In the lab, FeInO3 (P63/mmc) shows a volume of 11.67 Å³/atom (296 K, diffraction). With r²SCAN, we obtain for FeInO$_{3}$ (space group R32, no. 155) a volume of 11 Å³ per atom.

When unstrained Se (P3221) is measured, the volume is 27.10 Å³/atom (diffraction). With LDA, we obtain for selenium (space group P3$_{1}$21, no. 152) (+1.5% (0001) biaxial strain) a volume of 23 Å³ per atom.

Calculations on K$_{3}$SbTe$_{4}$ (space group I$\bar{4}$3m, no. 217) with SCAN yield a volume of 39 Å³ per atom.

Calculations on SnSi$_{7}$ (space group P$\bar{4}$3m, no. 215) (+1% (001) biaxial strain) with PBE yield a volume of 22 Å³ per atom.

Calculations on SnWO$_{5}$ (space group Pmc2$_{1}$, no. 26) with PBE yield a volume of 18 Å³ per atom.

With PBE, we obtain for Nb2WRuO8 (space group Cmm2) (+2% biaxial strain in the (001) plane) a volume of 12 Å³ per atom.

Calculations on Ba$_{2}$NbPbO$_{6}$ (space group P4/mmm, no. 123) (at 2.5 GPa) with PET-OMAD-S (machine-learned potential) yield a volume of 15 Å³ per atom.

Calculations on AlAgPtRu2 (space group I4mm) with WC yield a volume of 15 Å³ per atom.

Calculations on ZnVCrO4 (space group Imma) with PBEsol yield a volume of 10 Å³ per atom.

With PET-OMAD-S (machine-learned potential), we obtain for Pb$_{2}$SSe (space group R$\bar{3}$m, no. 166) a volume of 27 Å³ per atom.

In experiments on BaTiO3 (P4mm) at ambient pressure, the volume is 12.85 Å³/atom (diffraction). Calculations on tetragonal BTO (at 2 GPa) with rigid-ion Morse (force field) (remark: doubtful) yield a volume of 13 Å³ per atom.

With PET-OMAD-S (machine-learned potential), we obtain for SnGe (space group F-43m) a volume of 29 Å³ per atom.

Calculations on Hf$_{3}$Co$_{3}$GeSi$_{2}$ (space group P$\bar{6}$2m, no. 189) with PBE yield a volume of 15 Å³ per atom.

With PBEsol, we obtain for full-Heusler Co$_{2}$MnGa a volume of 11 Å³ per atom.

Measurements on Ba2N (R-3m) find a volume of 35.03 Å³/atom (293 K, diffraction). With PBE+D3(BJ), we obtain for dibarium nitride (space group R$\bar{3}$m, no. 166) a volume of 34 Å³ per atom.

Calculations on MnCoNi6 (space group P4/mmm) with PBE yield a volume of 11 Å³ per atom.

Calculations on CoRuSi$_{2}$Ge$_{2}$ (space group R$\bar{3}$m, no. 166) with PET-OMat-S (machine-learned potential) yield a volume of 15 Å³ per atom.

Experimentally, InAs (F-43m) has a volume of 27.79 Å³/atom (diffraction). Calculations on cubic indium(III) arsenide (space group F$\bar{4}$3m, no. 216) with PBEsol yield a volume of 28 Å³ per atom.

In experiments on CsI (Pm-3m), the volume is 47.62 Å³/atom (diffraction). With r²SCAN, we obtain for CsCl-type cesium iodide (space group Pm$\bar{3}$m, no. 221) a volume of 49 Å³ per atom.

With PBE, we obtain for Ba$_{2}$CuCrF$_{8}$ (space group Fmmm, no. 69) (+0.75% (100) biaxial strain) a volume of 18 Å³ per atom.

With MACE-MPA-0+D3(BJ) (machine-learned potential), we obtain for Hf$_{4}$SSe$_{7}$ (space group Cm, no. 8) (+1.2% (100) biaxial strain) a volume of 24 Å³ per atom.

With optB88-vdW, we obtain for hafnium diselenide (space group Pa$\bar{3}$, no. 205) a volume of 24 Å³ per atom.

Calculations on Pt$_{4}$SiGe$_{3}$ (space group Pm, no. 6) with PBEsol yield a volume of 16 Å³ per atom.

Calculations on VMnB (space group Fmmm, no. 69) with PBEsol yield a volume of 9 Å³ per atom.